Computed values

| compound | space group | case | method | remark | result | experiment |
|---|---|---|---|---|---|---|
| delafossite CuInO2 | No. 166 | - | optB86b-vdW | - | formation energy -1.24 eV/atom | - |
| B33 HfPt | No. 63 | - | HSE06 | - | lattice constant a 3.342 Å; lattice constant b 10.368 Å; lattice constant c 4.305 Å | - |
| InI | No. 63 | - | revPBE+D3 | of the electrons alone, at long wavelengths | refractive index 3.17; birefringence 0.300 | - |
| alpha-K2Hg3Sn2S8 | - | - | BEEF-vdW | - | calculated least direct gap 1.79 eV | - |
| CaAlSiN3 | No. 9 | on the r2SCAN structure | CAM-B3LYP | - | calculated band gap 7.86 eV | CaAlSiN3 (alloy, Cmc21): band gap = 5.0 eV |
| BaTi5O11 | No. 14 | - | PBE | - | lattice constant a 7.615 Å; lattice constant b 14.215 Å; lattice constant c 10.032 Å; cell angle β 130.35 degrees | - |
| zinc-blende GaSb | F-43m | - | BEEF-vdW | - | isotropic shear modulus 27.4 GPa; isotropic Young's modulus 67.1 GPa; isotropic Poisson's ratio 0.224; elastic constant C11 66.3 GPa; elastic constant C12 27.5 GPa; elastic constant C13 27.5 GPa | shear modulus = 35.4 GPa (zincblende, isotropic polycrystal average), Young's modulus = 85 GPa (polycrystal, 298 K), Poisson's ratio = 0.3 (sphalerite), C11 = 88.34 GPa (single crystal, 300 K), C12 = 40.33 GPa (cubic, single crystal, 298 K) |
| KOs2O6 | Fd-3m | - | rVV10 | - | formation energy -1.36 eV/atom | - |
| lorandite (TlAsS2) | - | - | HSEsol | - | formation energy -0.28 eV/atom | - |
| CsCu2I3 | Cmcm | - | PBEsol | - | formation energy -0.61 eV/atom | - |
| hcp CrH | - | - | r2SCAN | - | cohesive energy 2.87 eV per atom | - |
| Pd2Al | No. 62 | - | r2SCAN | - | formation energy -0.83 eV/atom | - |
| AlB2-type ScB2 | No. 191 | - | vdW-DF3-opt2 | - | lattice constant a 3.131 Å; lattice constant c 3.502 Å | a = 3.146, c = 3.517 Å (AlB2 type) |
| Cr3B4 | No. 71 | - | vdW-DF2 | - | lattice constant a 2.961 Å; lattice constant b 2.985 Å; lattice constant c 13.136 Å | a = 2.949, b = 2.992 Å (powder, X-ray diffraction, on the paper's own axes) |
| SnP2S6 | No. 146 | - | r2SCANh | - | calculated least direct gap 2.42 eV | - |
| CoNb2O6 | Pbcn | - | PBEsol | - | lattice constant a 14.042 Å; lattice constant b 5.675 Å; lattice constant c 4.985 Å | a = 14.134, b = 5.702, c = 5.038 Å (orthorhombic columbite, 2.5 K, Pbcn setting, diffraction, on the paper's own axes) |
| hexagonal perovskite Ba3MgSb2O9 | - | - | HSE06+D3 | - | calculated least direct gap 5.20 eV | - |
| NbF5 | No. 12 | - | PBEsol | it relaxed far from the starting structure | formation energy -3.11 eV/atom | formation enthalpy = -1813.8 kJ/mol (298 K) |
| B1 NaI | - | - | r2SCANh | - | TO phonon at Γ 115 cm⁻¹ | zone-centre TO phonon = 117 cm⁻¹ (infrared reflectivity oscillator fit) |
| FeB-type ThSi | - | - | vdW-DF-cx | - | volume 23.8 Å³/atom | volume = 24.08 Å³/atom (diffraction) |
| Re2P | No. 62 | - | r2SCAN | - | elastic constant C66 190 GPa | - |
| Cr2SiO4 | Fddd | - | HSE06+D3 | D3 may have made this false | lattice constant a 5.637 Å; lattice constant b 9.489 Å; lattice constant c 11.089 Å | a = 5.701, b = 9.585, c = 11.165 Å (diffraction, on the paper's own axes) |
| Ca12Al14O33 | No. 82 | - | SCAN | - | formation energy -3.34 eV/atom | Ca12Al14O33 (I-43d): formation enthalpy = -19414 kJ/mol (298 K) |
| type-I clathrate Ba4Cu3Ge20 | - | - | optB86b-vdW | - | volume 22.7 Å³/atom | volume = 22.53 Å³/atom (diffraction) |